Q: What does mBEEF give for YScO4 [Cm] (at 9 GPa)?
A: The calculated band gap is 4.31 eV.

Task: estimate the DFT (PBEsol) result for SrLa2TiO6 [No. 12] (remark: without LO-TO splitting).
Answer: highest phonon wavenumber at q = 0 (without LO–TO splitting) 667 cm-1

Q: What does PBEsol+SOC give for FeCo2NiN [No. 123]?
A: The density of electronic states g(E) within roughly 0.2 eV on either side of the Fermi level is 1.042 states/eV per atom, the largest local magnetic moment (spin contribution) is 2.498 Bohr magnetons and the magnitude of the largest atomic orbital magnetic moment is 0.063 Bohr magnetons.

Q: What does MACE-MPA-0 (machine-learned potential) give for Hf3ZrIn2C2 [No. 156]?
A: The V/N is 17.9 Å^3/atom.

Q: What does r²SCAN+D3(BJ)-ATM give for Be2CdZnTe4 [P3m1]?
A: The total (electronic + ionic) dielectric constant is 9.2.

Task: estimate the vdW-DF-cx result for AgSnCl3 [No. 1].
Answer: calculated band gap 2.62 eV

Q: What does WC give for Au3Al2GaSe6 [No. 12] (remark: doubtful: it includes the strain energy of another functional's geometry)?
A: The enthalpy of formation is -0.41 eV atom⁻¹.

Task: estimate the DFT (r2SCAN) result for TlScCdF6 [No. 149] (on the lattice of CsScCdF6) (remark: without LO-TO splitting).
Answer: highest phonon wavenumber at q = 0 (without LO–TO splitting) 466 cm-1

Q: What does PET-OMat-S (machine-learned potential) give for c-Zr3N4 (-1% biaxial strain in the (001) plane)?
A: The E_strain is 2.912 meV per atom and the mean biaxial stress (tension positive) is -4.263 GPa.

Q: What does hybrid DFT (HSE06) give for BaTiAs2O8 [No. 147]?
A: The calculated lowest direct bandgap is 4.855 eV.

Task: estimate the r²SCAN+D3(BJ)-ATM result for beta-ZnMoO4 (-1.5% uniaxial strain along [001]).
Answer: V/N 10.8 Å^3/atom
In experiments on unstrained ZnMoO4 (P-1), the volume is 14.27 Å³/atom (diffraction).

Q: What does r²SCAN+D3(BJ) give for In3Al2N3As2 [R3m]?
A: The V/N is 17.8 Å^3/atom.

Task: estimate the DFT (PBEsol) result for GaAlB3N5 [No. 160].
Answer: orientationally averaged effective hole mass (harmonic average) 0.972 mₑ, G_VRH 163.4 GPa, isotropic Young's modulus in the Voigt–Reuss–Hill (VRH) scheme 407.9 GPa, C11 486.1 GPa and C12 165.7 GPa

Task: estimate the WC result for BaLaIn2 [No. 123].
Answer: density of electronic states g(E) within roughly 0.2 eV on either side of the Fermi level 0.734 states/eV per atom and mean Fermi velocity ⟨vF⟩ 3.974 10⁵ m/s

Q: What does hybrid DFT (HSE06) give for HfAg2 [No. 191]?
A: The Debye temperature derived from elastic moduli is 241.8 K.

Task: estimate the DFT (r2SCAN) result for δ′-NbN [No. 194] (at 5 GPa).
Answer: V/N 10.5 Å^3/atom
As measured, NbN (P63/mmc) at ambient pressure has a volume of 10.55 Å³/atom (diffraction).

Task: estimate the MACE-MPA-0 (machine-learned potential) result for Pb3Sn3SeS5 [No. 8] (+1.5% biaxial strain in the (100) plane).
Answer: E_strain 1.314 meV per atom and mean biaxial stress (tension positive) 0.479 GPa

Q: What does hybrid DFT (HSE06) give for ZrAuAl [No. 216] (-1% biaxial strain in the (001) plane)?
A: The calculated lowest direct bandgap is 0.785 eV.

Task: estimate the DFT (r2SCAN) result for NaBaAs [No. 216].
Answer: V/N 35.0 Å^3/atom

Task: estimate the rVV10 result for SiBr2Cl [No. 12].
Answer: V/N 31.3 Å^3/atom

Q: What does hybrid DFT (HSE06) give for Co7Al [Fm-3m] (+1.5% uniaxial strain along [001])?
A: The calculated band gap is 0.00 eV.

Task: estimate the DFT (PBEsol) result for SrNiRuSiGe [C2221].
Answer: V/N 17.4 Å^3/atom

Q: What does r²SCAN+SOC give for ScPt5Si [P4/mmm]?
A: The V/N is 15.6 Å^3/atom.

Q: What does r²SCAN+D3(BJ) give for Pt3TeSSe4 [No. 156]?
A: The enthalpy of formation is -0.42 eV atom⁻¹.

Q: What does DFT (r2SCAN) give for PbCd3Se2S2 [No. 5] (+1.5% shear strain between [001] and [010]) (remark: without LO-TO splitting)?
A: The highest phonon wavenumber at q = 0 (without LO–TO splitting) is 285 cm-1.

Q: What does DFT (r2SCAN) give for TlCdRhCl6 [No. 149] (+1% biaxial strain in the (10-10) plane) (remark: without LO-TO splitting)?
A: The highest phonon wavenumber at q = 0 (without LO–TO splitting) is 308 cm-1.

Q: What does DFT (PBEsol) give for Sc3SeS [No. 10]?
A: The V/N is 20.0 Å^3/atom.

Task: estimate the DFT (PBEsol) result for Rb2Au2HfS4 [No. 21] (on the lattice of Rb2Ag2HfS4) (remark: without LO-TO splitting).
Answer: highest phonon wavenumber at q = 0 (without LO–TO splitting) 354 cm-1

Task: estimate the DFT-LDA result for cubic perovskite CaSnO3 [No. 221].
Answer: V/N 12.6 Å^3/atom
As measured, CaSnO3 (Pm-3m) has a volume of 10.97 Å³/atom (diffraction).

Q: What does PET-OMAD-S (machine-learned potential) give for PbCd3S4 [No. 8]?
A: The bulk modulus is 38 GPa.

Task: estimate the hybrid DFT (HSE06) result for La4Ga2Si3Ge3 [C2].
Answer: V/N 22.8 Å^3/atom

Task: estimate the DFT (r2SCAN) result for InGaSb2 [I-42d].
Answer: density 5.578 g/cm3, average nearest-neighbor distance ⟨dNN⟩ 2.706 Å, cell parameter a 6.354 Å, lattice constant c 12.63 Å and average distance between Sb and its 4 nearest neighbours 2.748 Å